{"compound": "MgZn2O3", "space_group": "P3m1", "system": "at 10 GPa", "measured": "MgZn2O3 (alloy, P63mc): band gap 3.99 eV (film, optical transmission)", "method": "GLLB-SC", "calculated smallest direct gap [eV]": 3.312}
{"compound": "Cs₂Na₂HfTe₄", "space_group": "#21", "method": "evGW0@r²SCAN", "calculated smallest direct gap [eV]": 3.962}
{"compound": "Y₂In₂Se₅S", "space_group": "#8", "system": "-3% uniaxial strain along [001]", "method": "rVV10", "calculated smallest direct gap [eV]": 0.298}
{"compound": "β-Ga₂O₃", "space_group": "#12", "system": "-1.5% biaxial strain in the (010) plane", "measured": "unstrained Ga2O3 (β, C2/m): smallest direct gap 4.9 eV (ARPES)", "method": "PBEsol", "calculated smallest direct gap [eV]": 2.337}
{"compound": "Ge₃SnTe₄", "space_group": "#166", "method": "HSEsol", "calculated smallest direct gap [eV]": 0.381}
{"compound": "zinc-blende InSb", "space_group": "F-43m", "system": "+2.4% uniaxial strain along [110]", "measured": "unstrained InSb (sphalerite, F-43m): band gap 0.18 eV (at Γ)", "method": "HSE06", "remark": "doubtful: the gap is so narrow that the bands may be crossed or inverted", "calculated smallest direct gap [eV]": 0.115}
{"compound": "3R-MoS2", "space_group": "R3m", "system": "-2% uniaxial strain along [1-100]", "method": "PBE0", "calculated smallest direct gap [eV]": 3.127}
{"compound": "Sr₂Cu₂HfSe₅", "space_group": "#12", "method": "HSE06", "calculated smallest direct gap [eV]": 1.141, "hole eff. mass (directional harmonic avg.) [m₀]": 0.428}
{"compound": "Pb₂AlNbO₆", "space_group": "#25", "method": "HSE06", "calculated smallest direct gap [eV]": 2.840}
{"compound": "InAl4As4P", "space_group": "R3m", "method": "HLE17", "calculated smallest direct gap [eV]": 1.416}
{"compound": "Sr₂Mg₃O₅", "space_group": "#71", "method": "HSE06", "calculated smallest direct gap [eV]": 3.341}
{"compound": "GaAl₂PAs₂", "space_group": "#119", "system": "+3.6% biaxial strain in the (001) plane, other dimensions held", "method": "MN15-L", "calculated smallest direct gap [eV]": 1.813}